First-principles data

Sr₂IrAl₂ (space group C2/m, monoclinic) by GAM (remark: doubtful: it relaxed to a cell whose proportions differ from the given one's by over 8%) => formation energy 0.2 eV per atom
CoNi6Ga (space group P4/mmm) by mBEEF => near-Fermi-level density of states (DOS, window half-width ≈ 0.2 eV) 0.594 states/eV per atom, spin polarization near the Fermi level -57.89 %, largest on-site spin moment 2.051 μB
Ag₂Sb₂MnTe₆ (space group C2/m, monoclinic) by hybrid DFT (HSE06) => calculated bandgap energy 0.0 eV
Fe6SnSi (space group P4/mmm), spins alternating (100) planes by DFT (r2SCAN) => magnetic moment per atom 0.1 μB/atom
CaPd₅ (space group F-43m, cubic) by PET-OMat-S (machine-learned potential) => atomic volume 18 Å³/atom; vs lab value: CaPd5 (P6/mmm): volume = 16.15 Å³/atom (diffraction)
Hf₂TiSiC₄ (space group P3m1, trigonal), P3m1 chemical order, 40% hetero-pairs by PET-OMat-S (machine-learned potential) => energy per atom referenced to the P3m1-ordered phase with 20% unlike pairs -45.52 meV/atom
Mn₂TiS₄ (space group Cm, monoclinic) by WC => near-Fermi-level density of states (DOS, window half-width ≈ 0.2 eV) 0.619 states/eV per atom, spin polarization near the Fermi level -0.40 %, largest on-site spin moment 4.200 μB
MnRh2Al4 (space group P4/mmm) by DFT (PBEsol) => atomic volume 14 Å³/atom
Cs₂SnCl₄I₂ (space group I4/mmm, tetragonal) by DFT-LDA => median energy of optical transitions 6.996 eV
W2Mo2Ni (space group P1) by EAM (force field) => atomic volume 15 Å³/atom
Pd₂NiSi₂ (space group P3m1, trigonal) by DFT (r2SCAN) => formation energy -0.1 eV per atom
HgMnSeTe (space group P-4m2) by DFT (PBEsol) (remark: not the ground state) => formation energy -0.1 eV per atom
theta-Al2Cu (space group I4/mcm), -2.4% biaxial strain in the (100) plane by hybrid DFT (HSE06) (remark: doubtful) => E(ε) − E(0) 13.12 meV/atom
Mn2Fe2PtNi3 (space group C2/m) by HSEsol => calculated bandgap energy 0.0 eV
NpN (space group Fm-3m) by MS-PBEl => formation energy -0.8 eV per atom; vs lab value: formation enthalpy = -305 kJ/mol (298.15 K, assessed value, from vaporisation data near 2000 K, vapour pressure measurements)
Mn2MoS2Se4 (space group P3m1) by rVV10 => magnetic moment per atom 0.2 μB/atom